Calculated properties

Bi2GeLa (P4/mmm, No. 123) by r2SCAN+rVV10 → ΔEf -0.50 eV per atom
beta-acetonitrile (C2H3N) (Cmc21, No. 36), 2 GPa by DD-PBE0 → calculated lowest direct bandgap 10.25 eV
F8NbSc (Amm2, No. 38) by PET-MAD-S 1.6+D3(BJ) (machine-learned potential) → lowest optical phonon frequency at Γ (imaginary shown as negative) 79.30 1/cm
Co2Sn3 (P-4c2, No. 116), under biaxial strain of +2% in the (001) plane by PBEsol (remark: doubtful) → net spin moment 0.21 μB per atom
Cd2MgTe7Zn4 (R3m, No. 160), 2 GPa by PET-OMat-S+D3(BJ) (machine-learned potential) → volume 29.4 Å³/atom
As2BiLi12P (Imm2, No. 44), uniaxial strain ε = -3.6% along [010] by r²SCAN → E_strain 7.565 meV per atom, uniaxial tensile stress (negative in compression) -3.742 GPa
Ru9Al (P-6m2), -1.5% biaxial strain in the (11-20) plane by MS1 → density of states N(E) averaged over approximately EF ± 0.2 eV 0.720 states/eV per atom
ordered TaW0.5Mo0.5N2 (P3m1, No. 156), 8 GPa by PBEsol+DMFT → largest paramagnetic-state d-shell local moment at long times 0.117 μ_B, highest instantaneous on-site magnetic moment of the d electrons 1.646 μ_B, quasiparticle mass enhancement 1/Z 1.051
SrGeCl6 (Fm-3m) by rev-vdW-DF2 → lowest optical phonon frequency at Γ (imaginary shown as negative) -57.74 1/cm
Co2GaIr2Ti2Zn (P-4m2, No. 115) by PET-OMat-S (machine-learned potential) → VRH shear modulus G 60.38 GPa, Young's modulus (Voigt–Reuss–Hill average) 164.3 GPa, c11 311.3 GPa, c12 98.92 GPa, c13 180.2 GPa, c33 233.1 GPa
CGeSiSn (I212121, No. 24) by HSE06 → unit-cell parameter a 5.159 Å, b lattice parameter 5.344 Å, unit-cell edge length c 10.32 Å, volumetric mass density 5.401 g/cm^3, average nearest-neighbor distance 2.130 Å, minimum first-shell coordination distance d_min of C 1.931 Å
Co3Fe2Ni2 (R3m, No. 160) by PBEsol → volume 10.6 Å³/atom
B2 InRh, under biaxial strain of +3% in the (001) plane by r²SCAN → volume 16.9 Å³/atom; vs experiment: unstrained InRh (Pm-3m): volume 16.32 Å³/atom (diffraction)
BaBiCuS3 (P21/m, No. 11) by PBEsol → volume 24.4 Å³/atom
Ge2LuNi2 (I4/mmm, No. 139) by r²SCAN → ΔEf -0.67 eV per atom
Cl6MgNaSb (P312, No. 149) by MACE-MPA-0+D3(BJ) (machine-learned potential) → ΔEf -1.62 eV per atom
MnNiPtSn (F-43m, No. 216), 4 GPa by PBEsol → volume 14.5 Å³/atom
CoCu4In (F-43m, No. 216), +1.6% biaxial strain parallel to (001), zero out-of-plane strain by r²SCAN (remark: doubtful: the cells may be in different spin or electronic states, so their differences needn't come from the stated change) → spin polarization near EF -54.56 %, largest on-site spin moment 1.950 μ_B, E_strain -13.25 meV per atom, mean biaxial stress (tension positive) 3.045 GPa
Ag2CdPbS3Te (Cm, No. 8) by LDA (remark: doubtful: it includes the strain energy of another functional's geometry) → ΔEf -0.21 eV per atom
rock salt chromium monocarbide, under biaxial strain of -1% in the (001) plane by WC → density of states N(E) averaged over approximately EF ± 0.2 eV 1.066 states/eV per atom, Fermi velocity averaged over the Fermi surface 2.895 10⁵ m/s
Ir6MnMo (P-6m2, No. 187), parallel magnetic moments by r²SCAN → largest on-site spin moment 3.612 μ_B
AuCdPd2Zn (Cmcm, No. 63) by vdW-DF-C09 (remark: doubtful: it includes the strain energy of another functional's geometry) → ΔEf -0.40 eV per atom
C4H24Cl2N8NiO8S4 (P-1, No. 2) by HSE06 → largest on-site spin moment 1.666 μ_B
Au2Nb (P6/mmm, No. 191), under biaxial strain of -1.5% in the (11-20) plane by rev-vdW-DF2 → density of states N(E) averaged over approximately EF ± 0.2 eV 0.331 states/eV per atom, E_strain 9.174 meV per atom, mean biaxial stress (tension positive) -5.834 GPa
C6H4Br2O2S (Pc, No. 7) by r2SCAN+D3(BJ) (remark: doubtful) → me* 1.00 mₑ
C5GeSi4Sn2 (Pmm2, No. 25), 5 GPa by r²SCAN → distance from germanium to the furthest atom in its first coordination sphere 2.426 Å, change in cell volume -3.140 %
C2NOZr4 (Cmmm, No. 65) by SevenNet-l3i5 (machine-learned potential) → volume 12.7 Å³/atom
NiTi (P31m, No. 157), uniaxial strain ε = +2% along [0001] by PBEsol → net spin moment 0.00 μB per atom
Bi2Te3-type indium(III) telluride by BEEF-vdW → density of states N(E) averaged over approximately EF ± 0.2 eV 0.303 states/eV per atom, total-energy difference E − E_F-43m 35.22 meV per atom
Cl3CuSn (Pm, No. 6) by LDA → volume 24.6 Å³/atom
HfO7Sr3Ti (I4mm, No. 107) by PBEsol → ΔEf -3.29 eV per atom
Cs2RbInF6 (Fm-3m) by PBEsol → calculated lowest direct bandgap 5.653 eV